Computed values

EAM (force field) predicts that W2CoAl3 (space group R-3m) ((0001)-plane biaxial strain: -1.5%) (remark: doubtful: it relaxed to a cell whose proportions differ from the given one's by over 8%) has an atomic volume of 15.0 Å³ per atom.
PBEsol gives KBaP (space group F-43m) ((110)-plane biaxial strain: +1.2%) an atomic volume of 36.3 Å³ per atom.
r2SCAN+D3(BJ) gives ZrTi4Se10 (space group P-3m1) (pressurized to 1 GPa) an atomic volume of 21.9 Å³ per atom.
r²SCAN gives SnZnSe2 (space group P4/mmm) an atomic volume of 23.1 Å³ per atom.
Experiment gives C10H8Cl2CuI2N2 (P-1) a volume of 13.66 Å³/atom (120 K, diffraction). r2SCAN+D3(BJ)-ATM gives C10H8Cl2CuI2N2 (space group P-1) an atomic volume of 13.5 Å³ per atom.
r²SCAN gives Ni3Ag3Ga2 (space group Pmmm) an atomic volume of 13.8 Å³ per atom.
r2SCAN+D3(BJ) predicts that PICl6 (space group P-421m) (pressurized to 4 GPa) has an atomic volume of 24.8 Å³ per atom.
HSE06 gives Mn2FePt9 (space group P-3m1) an atomic volume of 14.9 Å³ per atom.
PBEsol predicts that La2Sc4Sb2S (space group Cm) has an atomic volume of 25.2 Å³ per atom.
r²SCAN gives FeC4N6 (space group P42/mnm) an atomic volume of 13.6 Å³ per atom.
r²SCAN predicts that VSn (space group P6/mmm) has an atomic volume of 19.7 Å³ per atom.
When unstrained Ta2O5 (Pmmm) is measured, the volume is 12.73 Å³/atom (diffraction). r²SCAN predicts that Ta2O5 (tantalum pentoxide) (space group C2/m) ((010)-plane biaxial strain: -2.25%) has an atomic volume of 17.0 Å³ per atom.
MACE-MPA-0 (machine-learned potential) gives LiIr2AgO6 (space group R3) (+1% [11-20] uniaxial strain) an atomic volume of 11.0 Å³ per atom.
r2SCAN+D3(BJ) predicts that C4H12Br4FeP (space group F-43m) (pressurized to 1.5 GPa) has an atomic volume of 13.4 Å³ per atom.
MACE-MPA-0 (machine-learned potential) predicts that Zn2SnTe3 (space group P-3m1) has an atomic volume of 26.6 Å³ per atom.
SG4 predicts that HgScAu (space group P63/mmc) has an atomic volume of 19.3 Å³ per atom.
r²SCAN predicts that Ca5Bi2OSe (space group P4/mmm) has an atomic volume of 27.0 Å³ per atom.
MACE-MPA-0 (machine-learned potential) predicts that In5GaP3Sb3 (space group P3m1) has an atomic volume of 30.2 Å³ per atom.
r²SCAN gives AsTe (space group Fm-3m) (+1% uniaxial strain along [001]) an atomic volume of 25.9 Å³ per atom.
SevenNet-0+D3(BJ) (machine-learned potential) gives C4Se6 (space group P21/c) (remark: doubtful: it relaxed to a cell whose proportions differ from the given one's by over 8%) an atomic volume of 20.3 Å³ per atom.
rev-vdW-DF2 predicts that Ga8Te3Se5 (space group P3m1) has an atomic volume of 27.1 Å³ per atom.
PBEsol predicts that NiCo2HfO6 (space group R3) ((0001)-plane biaxial strain: +2.4%) has an atomic volume of 9.6 Å³ per atom.
r2SCAN+rVV10 gives PbSnS2 (space group Amm2) ((001)-plane biaxial strain: +0.5%) an atomic volume of 25.0 Å³ per atom.
PET-OMat-S (machine-learned potential) predicts that MgSnPAs (space group I212121) has an atomic volume of 27.0 Å³ per atom.
In the lab, TaS2 (Fmm2) shows a volume of 35.06 Å³/atom (diffraction). rev-vdW-DF2 predicts that 4Hb-tantalum disulfide has an atomic volume of 19.0 Å³ per atom.
GFN1-xTB (tight binding) gives InGa2Al3P6 (space group P3m1) an atomic volume of 22.4 Å³ per atom.
MACE-MPA-0 (machine-learned potential) gives ZrCrGaC (space group P3m1) an atomic volume of 13.8 Å³ per atom.
r²SCAN gives Sr3PtAl2InGe2 (space group Amm2) an atomic volume of 23.7 Å³ per atom.
When unstrained MgTiO3 (R-3) is measured, the volume is 10.26 Å³/atom (diffraction). PBEsol predicts that LiNbO3-type magnesium titanate (space group R3c) (+2.25% [1-100] uniaxial strain) has an atomic volume of 10.3 Å³ per atom.
PBEsol predicts that Cs3H2F (space group Cmcm) has an atomic volume of 28.8 Å³ per atom.
PBEsol gives SrHfO3 (space group Cmcm) (-1% uniaxial strain along [100]) an atomic volume of 20.5 Å³ per atom.
As measured, C9H8BrNO2 (P-1) has a volume of 11.08 Å³/atom (296 K, diffraction). rVV10 predicts that C9H8BrNO2 (space group P-1) has an atomic volume of 10.1 Å³ per atom.